rock salt TaC
functional: PBE
volume per atom: 11.2 Å3/atom
measured: volume = 11.04 Å³/atom (diffraction)

CsNaF₂ [P4/mmm, no. 123]
functional: PBE
volume per atom: 23.4 Å3/atom

cubic NaTaO₃ [Pm3̄m, no. 221], +3% (001) biaxial strain
functional: SevenNet-0 (machine-learned potential)
strain energy E_s: 30.91 meV atom⁻¹
mean in-plane normal stress in the tension-positive convention: 12.40 GPa

TaSi₂ [Cmcm, no. 63]
functional: WC
density of states within about 0.2 eV of the Fermi energy: 0.418 states/eV per atom

double perovskite La2CrFeO6 [R-3], -3% uniaxial strain along [0001]
functional: MACE-MPA-0 (machine-learned potential)
remark: not the ground state
strain energy E_s: 7.075 meV atom⁻¹
axial stress under uniaxial loading (tensile positive): -6.003 GPa

GeSi₅C₂ [R3m, no. 160], +2% (0001) biaxial strain
functional: PBEsol
cell length a: 3.365 Å
lattice parameter c: 35.92 Å
crystal density: 3.354 g/cm^3
mean NN distance: 2.071 Å
smallest first-neighbour distance of carbon: 1.898 Å
distance from carbon to the furthest atom in its first coordination sphere: 2.022 Å

Cs₂Pb₂Cl₃I₃ [P4̄m2, no. 115], P = 1.5 GPa
functional: PBE
volume per atom: 42.2 Å3/atom

InGaAs₂N₄ [P3m1, no. 156]
functional: PBE
bulk modulus K: 109 GPa

Co3Pt [Pm-3m], at 20 GPa
functional: r2SCAN
remark: without LO-TO splitting
highest phonon wavenumber at q = 0 (without LO–TO splitting): 263 1/cm

InGa₂N₃ [P3m1, no. 156]
functional: PBE
directionally averaged hole effective mass (harmonic mean): 0.243 m0

HfZr₂NbO₈ [P4̄m2, no. 115]
functional: PBEsol
cell length a: 3.564 Å
lattice parameter c: 10.21 Å
crystal density: 7.446 g/cm^3
mean NN distance: 2.062 Å
smallest first-neighbour distance of niobium: 2.041 Å
distance from niobium to the furthest atom in its first coordination sphere: 2.041 Å

BaPbGe₂O₆ [P4/mmm, no. 123]
functional: MACE-MPA-0 (machine-learned potential)
bulk modulus K: 162 GPa

B₄N₃P [Amm2, no. 38]
functional: GFN1-xTB (tight binding)
frequency of the lowest Γ-point optical mode (negative values denote imaginary frequencies): -411.6 1/cm

AlB₃N₄ [Pm, no. 6], +2% axial strain along [100] at fixed cross-section
functional: rev-vdW-DF2
electron effective mass: 0.75 m0

AuAsO₂ [R3̄m, no. 166]
functional: r2SCAN
remark: doubtful: it includes the strain energy of another functional's geometry
formation enthalpy: -0.38 eV atom⁻¹

Sn3TiS4Se4 [P-3m1]
functional: r2SCAN+D3(BJ)
volume per atom: 23.7 Å3/atom